First-principles data

crystal, symmetry, case, theory, remark, E_vac − EF [eV], measured
Y3Ni2CuAl3, P-62m, "(10-10) slab, 12.1 Å film", DFT (r2SCAN), -, 2.99, -
IrRhAl4, -, "(010)-cut slab, about 7 Å thick (on the ordered crystal's own axes), with Ni for the outermost Al", DFT-PBEsol, -, 4.92, -
Sc2AgGa, P4/mmm, "(110) slab, 11.7 Å film", DFT (r2SCAN), -, 3.78, -
CaMgZn2Al, I-4m2, "(100) slab, 12.6 Å film", hybrid DFT (HSE06), -, 3.58, -
ordered Ba2.5Ca0.5Mg2, P4/mmm, "(101) slab, 8.4 Å film", DFT (LDA), -, 1.30, -
MgPd2As, -, "(001)-cut slab, about 8 Å thick (on the ordered crystal's own axes)", HSE12s, -, 4.58, -
CrGeO4, I4_1md, "(110) slab, 8.8 Å film", DFT (r2SCAN), -, 7.07, -
Mn2Fe5Co, P3m1, "(11-20) slab, 4.9 Å film", DFT-PBEsol, "doubtful: the cells may differ in a second way, such as a distortion that only some of them made, so their differences needn't come from the stated change", 4.16, -
MoSn2O6, P4_2/mnm, "(001) slab, 19.4 Å film", DFT-PBEsol, doubtful, 4.19, -
MnNi2, I4_1/amd, "(001) slab, 5.4 Å film", DFT (LDA), -, 5.04, -
Ta2CN, P-6m2, "(11-20) slab, 7.4 Å film", DFT-PBEsol, -, 4.46, -
RuRh4, I4/m, "(001) slab, 5.7 Å film", DFT (r2SCAN), -, 4.87, -
MgYSn2, I4/mmm, "(100) surface, 9.0 Å film", DFT (r2SCAN), -, 3.41, -
PdAg2, Pnma, "(001) slab, 9.1 Å film", hybrid DFT (HSE06), -, 4.39, -
VSe2, P6_3/mmc, "two-dimensional structure, 1 layer", rVV10, -, 5.14, "VSe2 (P-3m1): work function = 5 eV (film, 1 layer, 300 K, synchrotron photoemission)"
PtAg3, R-3m, "(11-20) surface, 8.4 Å film", HISS, -, 4.11, -
Ta4N5, I4/m, "(100) slab, 3.4 Å film", DFT-PBEsol, -, 3.11, -
MgSc5Ir4, P4/mmm, "(110) slab, 8.9 Å film", hybrid DFT (HSE06), -, 3.97, -
Zr2AgAl2, P4/mbm, "(100) slab, 13.2 Å film", DFT-PBEsol, "doubtful: the k-mesh, or the interpolation on it, may be too coarse", 3.81, -
MgLaSn, P4/nmm, "(100) surface, 9.2 Å film", HISS, -, 3.47, -
TaMo10, C2/m, "(110) surface, 8.3 Å film", DFT (r2SCAN), -, 4.07, -
YRhAu2, I4/mmm, "(100) surface, 4.0 Å film", DFT (LDA), -, 4.00, -
AlB2-type CrB2, P6/mmm, "(11-20) surface, 7.4 Å film", DFT-PBEsol, -, 5.61, CrB2 (P6/mmm): work function = 3.36 eV
TaPt2Si3, -, "(010)-cut slab, about 9 Å thick (on the ordered crystal's own axes), with Ti for the outermost Ta", DFT-PBEsol, -, 4.00, -
Po, R-3m, "(10-11) slab, 13.1 Å film", DFT-PBEsol, -, 4.50, -
AgF2, I4/mcm, "(101) slab, 8.6 Å film", DFT (r2SCAN), -, 6.93, -
Ni2AgSi, P4/mmm, "(110) slab, 3.9 Å film", DFT (r2SCAN), -, 4.61, -
Ti3V2C5, -, "(010)-cut slab, about 8 Å thick", hybrid DFT (HSE06), -, 4.14, -
TlFeS2, C2/m, "(100) slab, 5.0 Å film", mBEEF, -, 4.48, -
V4AuAlC2, P-6m2, "(11-20) slab, 7.2 Å film", r²SCAN+SOC, -, 4.05, -
ScMnSi, -, "(100)-cut slab, about 8 Å thick (on the ordered crystal's own axes), with Fe for the outermost Mn", DFT-PBEsol, -, 3.81, -
La3Sb, Pm-3m, "(111) slab, 8.5 Å film", hybrid DFT (HSE06), -, 2.83, -